Simulation summary

| crystal | space group | case | experiment | functional | remark | result |
|---|---|---|---|---|---|---|
| Rb2SiCl6 | No. 225 | - | - | PET-OMat-S (machine-learned potential) | - | volume 29.0 Å^3/atom |
| BeS | No. 136 | - | BeS (F-43m): formation enthalpy = -230 kJ/mol | r2SCAN+D3(BJ)-ATM | - | enthalpy of formation -1.22 eV/atom |
| SnCuAg | No. 139 | - | - | DFT-PBEsol | - | B0 89 GPa |
| Na8SeO3 | No. 221 | - | - | DFT-PBEsol | doubtful: the cell and its end members may not have kept one structure | energy of mixing ΔE_mix (reference states: Na2Se and Na2O, both in space group Fm-3m) 94.58 meV per atom |
| rocksaline MoMgN2 | - | ε_[0001] = +2%, uniaxial | - | r2SCAN+SOC | - | calculated band-gap energy 1.04 eV |
| RbKCs2Te2 | No. 115 | - | - | r2SCAN+rVV10 | - | calculated minimum direct energy gap 2.145 eV |
| ZnPtMg2 | No. 194 | - | - | DFT (LDA) | - | volume 17.0 Å^3/atom |
| PbTlTeI | No. 160 | - | - | DSH | - | calculated band-gap energy 1.58 eV |
| rock-salt TiC | Fm-3m | - | shear modulus = 186 GPa (face centered cubic), Young's modulus = 450 GPa (refractory fibre), C11 = 513 GPa (single crystal, 298 K), C12 = 110 GPa (single crystal), C44 = 175 GPa | DFT-r2SCAN | - | mean density of states in a window of roughly ±0.4 eV centred on EF 0.134 states/eV per atom; G_Hill 193.0 GPa; VRH-averaged elastic modulus E 464.8 GPa; elastic stiffness c11 523.4 GPa; elastic stiffness c12 131.2 GPa; elastic stiffness c44 191.0 GPa |
| InCdCsBr2Cl4 | No. 5 | - | - | r2SCAN+D4+SOC | - | calculated minimum direct energy gap 3.787 eV |
| NiCoZn2 | No. 12 | - | - | SevenNet-l3i5 (machine-learned potential) | - | lowest optical phonon frequency at Γ (imaginary shown as negative) 120.1 1/cm |
| B2ClBr5 | No. 6 | under 2 GPa | - | HSE06+D3 | - | longest Cl–neighbour distance in the first coordination sphere 1.724 angstrom; volumetric strain -21.45 % |
| NbTiZr2N4 | No. 156 | - | - | HISS | - | volume 10.8 Å^3/atom |
| CrY2N3 | No. 12 | - | - | DFT-r2SCAN | - | largest normal-mode wavenumber at the simulation cell's Brillouin-zone center 688.3 1/cm; highest spin magnetic moment among all atomic sites 2.709 μB |
| Ba4SiP | P4/mmm | - | - | DFT-HSE06 | - | elastic stiffness c33 56.46 GPa; elastic stiffness c44 8.18 GPa; ν (Hill average) 0.299; aggregate compressional wave velocity VP 3.250 km/s; polycrystalline transverse sound velocity 1.740 km/s; Debye temperature (elastic) 169.1 K |
| Ir5V3 | No. 38 | - | - | MACE-MPA-0 (machine-learned potential) | - | B0 293 GPa |